Computed values

monoclinic cadmium metasilicate was studied in PBE+D3, where its computed bandgap equals 2.69 eV. As measured, it has a band gap of 5.1 eV (powder, 10 K, synchrotron UV-VUV luminescence excitation edge).
hcp technetium was studied in AM05, where its longitudinal wave velocity v_l equals 6.74 km/s, its S-wave velocity V_S equals 3.60 km/s and its Θ_D equals 497 K. Measurements on it find a longitudinal speed of sound of 6220 m/s (hcp, polycrystal, 298 K), a transverse speed of sound of 3270 m/s, or 3.27 km/s (hcp, polycrystal, 298 K) and a Debye temperature of 454 K (compiled low-temperature limit).
Within optB88-vdW, kagome Fe3Sn2 is found to have a cell length a of 5.325 Å and a c-axis lattice parameter of 19.766 Å. Experimentally, Fe3Sn2 (R-3m) has a = 5.344, c = 19.845 Å (rhombohedral).
WAl4 (Cm) was studied in HSEsol, where its cell length a equals 5.221 Å, its unit-cell edge length b equals 17.643 Å, its c-axis lattice parameter equals 5.189 Å and its lattice parameter β equals 99.86 deg.
pyrite FeS2 (Pa-3) was studied in HSE06 (remark: of the electrons alone, at long wavelengths), where its optical index n equals 3.10 and its refractive index anisotropy (Δn) equals 0.000. Experiment gives FeS2 (Pa-3) a refractive index of 2.5 (pyrite type, at 496 nm).
Within PBEsol, Sr2YbNbO6 (P21/c) is found to have a volume per atom of 13.6 Å³/atom. In experiments on it, the volume is 13.83 Å³/atom (295 K, diffraction).
perovskite samarium scandate was studied in BEEF-vdW, where its K_0 equals 157 GPa.
Within LAK, La3Te4 (I-43d) is found to have a longitudinal wave velocity v_l of 3.09 km/s, a S-wave velocity V_S of 1.28 km/s and a Θ_D of 132 K. Measurements on La3Te4 (I-43d) find a Debye temperature of 205 K (calorimetric, low-temperature heat capacity).
β-silver molybdate (r2SCAN-optimized structure) was studied in HSE06, where its computed min. direct gap equals 3.60 eV. As measured, Ag2MoO4 (Fd-3m) has an optical gap of 3.38 eV (the highest of five samples, the lowest being 3.30 eV, at an unstated temperature, by diffuse reflectance, on a powder).
jadarite (NaLiHSiB3O8) was studied in vdW-DF-cx, where its enthalpy of formation equals -2.40 eV per atom.
Within HSE06, HgF (mercurous fluoride) (I4/mmm, tetragonal) is found to have an enthalpy of formation of -1.27 eV per atom. In experiments on it, the formation enthalpy is -492 kJ/mol for Hg2F2, or -1.27 eV/atom (tetragonal, 298 K).
Within RPA, MoSi2-type Hf2Cu (I4/mmm) (on the r2SCAN structure) is found to have an enthalpy of formation of -0.14 eV per atom.